First-principles data

Formula, Symmetry, Case, Method, Remark, Result, experimental value
triclinic C₁₂H₄P₂Se₂, "P-1, no. 2", at 6 GPa, HSE06+D3, -, lattice constant a 3.566 Å; lattice constant b 7.854 Å; lattice constant c 16.52 Å; density 2.702 g/cm³; mean distance to the nearest neighbour 1.321 Å; shortest distance from C to its first shell of neighbours 1.074 Å, -
tetragonal Nb₂CrMo, "P4/mmm, no. 123", -, MACE-MPA-0 (machine-learned potential), -, energy of formation -0.01 eV per atom, -
MgSnSb2O8, C2/m, -, HSE06 hybrid DFT, -, density 5.200 g/cm³; mean distance to the nearest neighbour 1.892 Å; lattice constant a 8.807 Å; lattice constant b 5.705 Å; lattice constant c 6.543 Å; β of the conventional cell 91.32 °, -
orthorhombic zirconium titanate, "Pmmm, no. 47", +2.4% axial strain along [010] at fixed cross-section, rSCAN, -, mean electron mass 0.96 electron masses, -
tetragonal TaW₅Mo₄, "P4/mmm, no. 123", -, r2SCAN meta-GGA, -, volume 16.0 Å³ per atom, -
YSn3, I4/mmm, -, MACE-MPA-0 (machine-learned potential), -, bulk modulus 53 GPa, -
rhombohedral CdSnCl₆, "R-3, no. 148", -, optB88-vdW, -, volume 25.0 Å³ per atom, -
orthorhombic CrRh, "Amm2, no. 38", -, MACE-MPA-0 (machine-learned potential), -, energy of formation -0.05 eV per atom, -
tetragonal KF₅, "I4₁/amd, no. 141", -, GGA-PBEsol, -, volume 15.4 Å³ per atom, -
tetragonal In₂ScPd₃, "P4/mmm, no. 123", -, BEEF-vdW, -, energy of formation -0.64 eV per atom, -
tetragonal RbCuGe₂, "P4₂/mmc, no. 131", -, HSE06 hybrid DFT, doubtful: two programs disagree under PBEsol, volume 47.2 Å³ per atom, -
rhombohedral Nb₃Ru₄In, "R-3m, no. 166", -, optB88-vdW, doubtful: it includes the strain energy of another functional's geometry, energy of formation -0.18 eV per atom, -
monoclinic C₁₈H₁₀Cl₂N₂, "P2₁/c, no. 14", -, rVV10, -, volume 10.1 Å³ per atom, "volume = 10.05 Å³/atom (113 K, diffraction)"
BaLa2MnS5, I4/mcm, no spin, SOGGA, doubtful: it includes the strain energy of another functional's geometry, energy relative to the ferromagnetic start 1204 meV per Mn atom, -
orthorhombic silver antimony disulfide, "Pnma, no. 62", -, HSE06 hybrid DFT, -, calculated smallest direct gap 1.976 eV; hole mass (harmonic mean over directions) 1.383 m_e, "AgSbS2 (miargyrite, monoclinic, Cc): band gap = 1.72 eV (powder, diffuse reflectance spectroscopy)"
HPC-bismuth sesquioxide, -, -, GGA-PBEsol, -, mean electron mass 0.41 electron masses, -
CoPd7Pt, Imm2, spins ferromagnetic, GGA-PBEsol, -, net moment 0.52 μB per atom, -
tetragonal Sn₂GeSiO₈, "I-4, no. 82", -, SevenNet-0 (machine-learned potential), -, elastic constant C44 25.45 GPa; Poisson's ratio (Hill average) 0.389; longitudinal speed of sound in a polycrystal 6.206 km/s; transverse speed of sound in a polycrystal 2.646 km/s; elastic Debye temperature 407.0 K, -
CH7N7O4, Pc, "+3.6% biaxial strain in the (001) plane, other dimensions held", r2SCAN+D3(BJ), -, calculated smallest direct gap 3.033 eV, -
CsIBr, C2/m, C2/m order with 100% unlike pairs, GGA-PBEsol, -, energy of formation -1.36 eV per atom, -
orthorhombic Co₅PdAl₆, "Cmmm, no. 65", -, LAK, -, calculated band gap 0.00 eV, -
orthorhombic TaMnNi₅Rh, "Pmmm, no. 47", -0.8% uniaxial deformation along [010], DFT-LDA, -, net moment 0.50 μB per atom, -
tetragonal NaMgSb, "P4/nmm, no. 129", -, DFT-LDA, -, volume 25.7 Å³ per atom, volume = 27.57 Å³/atom (diffraction)
orthorhombic Os₃O₆Br₅Cl, "Fmm2, no. 42", -1% uniaxial deformation along [100], TM, -, density of states within about 0.4 eV of the Fermi level 0.669 states/eV per atom, -
orthorhombic perovskite barium metatitanate, -, -, DFT-LDA, -, mean electron mass 0.67 electron masses, BaTiO3 (P4mm): electron mass = 6.5 m_e (n-type)
tetragonal CrPt₅, "P4/mmm, no. 123", "biaxial ε∥ = +1%, (001) plane", GGA-PBEsol, -, "density of states within about 0.2 eV of the Fermi level 1.281 states/eV per atom; spin polarisation near the Fermi level 5.71 %; magnetocrystalline anisotropy per volume (positive for an easy axis) 0.145 MJ/m³; orbital moment of the most magnetic element 0.014 μB; energy relative to the unstrained cell 3.411 meV/atom; mean in-plane stress, positive in tension 3.736 GPa", -
Ir3Si, I4/mcm, +4.5% biaxial strain in the (001) plane, r2SCAN meta-GGA, -, volume 14.4 Å³ per atom, -
orthorhombic BaSrAl₄Se₄Te₄, "C222, no. 21", -, HSE06 hybrid DFT, -, calculated band gap 2.90 eV, -
C2H6Zn, P21/c, at 6 GPa, G0W0+BSE, -, binding energy of the lowest direct exciton 0.796 eV; refractive index at 589 nm with excitons 2.001, -
hexagonal titanium(IV) selenide, "P6₃/mmc, no. 194", -, r2SCAN+rVV10, -, energy relative to the R-3m structure 135.8 meV/atom, -
UCd, P4/mmm, -, PET-OMat-S (machine-learned potential), -, lowest optical phonon at the zone centre (negative if imaginary) 90.31 cm⁻¹, -
triclinic C₅H₅N₃O, "P-1, no. 2", at 4 GPa, HSE06+D3(BJ), -, calculated band gap 3.35 eV, -